First-principles data

Ge2 Si1 (C2/m, monoclinic) | PBE | lattice constant a 13.27 Å | cell parameter along the b axis 4.007 Å | unit cell dimension c 5.658 Å | ρ 4.231 g/cm³ | mean nearest-neighbour (NN) spacing 2.412 Å | β (conventional cell) 115.2 deg
ordered Sn0.25Ge0.75Se (Pm, monoclinic), uniaxially strained by -2% along [100] | rev-vdW-DF2 | lattice constant a 4.348 Å | cell parameter along the b axis 3.990 Å | unit cell dimension c 11.23 Å | ρ 5.562 g/cm³ | mean nearest-neighbour (NN) spacing 2.614 Å | shortest Sn–neighbor distance in the first coordination shell 2.798 Å
Al1 As3 Ga2 (I-4m2, tetragonal), uniaxially strained by +3% along [110] | PBE | lattice constant a 4.111 Å | unit cell dimension c 17.03 Å | ρ 4.516 g/cm³ | mean nearest-neighbour (NN) spacing 2.495 Å | shortest Al–neighbor distance in the first coordination shell 2.491 Å | maximum first-shell Al–neighbour separation r_max 2.491 Å
IrPt (C2/m), at 8 GPa | PBE | lattice constant a 9.087 Å | cell parameter along the b axis 2.758 Å | unit cell dimension c 4.757 Å | ρ 21.91 g/cm³ | mean nearest-neighbour (NN) spacing 2.690 Å | shortest Pt–neighbor distance in the first coordination shell 2.707 Å
Pb1 S4 Sc2 (Pnma, orthorhombic) | PBEsol | lattice constant a 11.58 Å | cell parameter along the b axis 3.728 Å | unit cell dimension c 13.59 Å | ρ 4.814 g/cm³ | mean nearest-neighbour (NN) spacing 2.612 Å | shortest S–neighbor distance in the first coordination shell 2.524 Å; vs measured: a = 11.659, b = 3.753, c = 13.693 Å (diffraction, on the paper's own axes); Pb1 S4 Sc2 (orthorhombic): density = 4.711 g/cm³ (X-ray density)
CaMgO2 (calcium magnesium oxide) (P4/mmm, tetragonal) | PBE | lattice constant a 3.254 Å | unit cell dimension c 4.595 Å | ρ 3.289 g/cm³ | mean nearest-neighbour (NN) spacing 2.298 Å
Ni16 P7 V6 (Fm-3m, cubic) | PBE | lattice constant a 10.94 Å
Hf1 Se4 Ta1 (C2/m, monoclinic), (001) biaxial strain, ε = -3% | PBE+D3(BJ) | lattice constant a 13.24 Å | cell parameter along the b axis 3.453 Å | unit cell dimension c 6.239 Å | ρ 8.715 g/cm³ | mean nearest-neighbour (NN) spacing 2.602 Å | shortest Hf–neighbor distance in the first coordination shell 2.631 Å